Computed values

formula  space group  system  functional  remark  result  measured
Na₂RhTeO₆  R3  -  r2SCAN  the magnetic order is undecided  highest magnetic moment on any atom 0.51 μ_B; saturation magnetisation μ_0M_s 0.09 T; E(lowest non-FM order) − E(FM) 0.0 meV per magnetic atom  -
V₃Re₂F₁₅  C2  -  r2SCAN+U  -  highest magnetic moment on any atom 2.17 μ_B; saturation magnetisation μ_0M_s 0.08 T; E(lowest non-FM order) − E(FM) -76 meV per magnetic atom  -
Li3PS4  I-42m  -  r2SCAN  -  average volume per atom 19.5 A^3/atom  -
CoB₂  P6/mmm  -  PBE  -  mass density 6.08 g cm⁻³; cohesive energy of the solid 5.83 eV/atom; DOS at EF 0.42 per eV per atom  -
ZrMnFeIr5  P4/mmm  -  r2SCAN  -  average volume per atom 14.5 A^3/atom  -
KFeF₅  P4/mmm  -  r2SCAN+U  -  average volume per atom 15.8 A^3/atom  -
LiAlS₂  I4₁/amd  -  r2SCAN  -  mass density 2.56 g cm⁻³; energy relative to competing phases 149 meV per atom; cohesive energy of the solid 4.10 eV/atom  -
CoBrCl  Pna2₁  -  r2SCAN+U+rVV10  -  enthalpy of formation -0.80 eV/atom  -
Rb₂PtBr₂Cl₄  I4/mmm  -  PBE  -  net spin moment 0.00 μB/atom  -
Mn₄NBr₅  P1̄  -  r2SCAN+U+rVV10  -  net spin moment 0.00 μB/atom  -
Cs₄Au₂O  Pmma  -  r2SCAN+rVV10  -  average volume per atom 37.6 A^3/atom  -
SbSiTe₃  R3̄  -  vdW-DF3-opt2  -  enthalpy of formation -0.09 eV/atom  -
β-Sb₂O₃  -  -  HSE06  -  calculated electronic band gap 3.00 eV  optical gap 3.3 eV (orthorhombic)
CdSiP₂ chalcopyrite  -  -  r2SCAN  -  mass density 3.96 g cm⁻³; energy relative to competing phases -114 meV per atom; cohesive energy of the solid 3.42 eV/atom  density 4 g/cm³ (chalcopyrite)
Ba₂MgB₆O₁₂  P3̄m1  -  r2SCAN  -  average volume per atom 12.2 A^3/atom  Ba2MgB6O12 (R-3): volume 11.57 Å³/atom (293 K, diffraction)
CeRu₅Al₄  C2/m  spin-restricted  r2SCAN  -  mass density 8.64 g cm⁻³; cohesive energy of the solid 5.61 eV/atom; DOS at EF 0.313 per eV per atom  -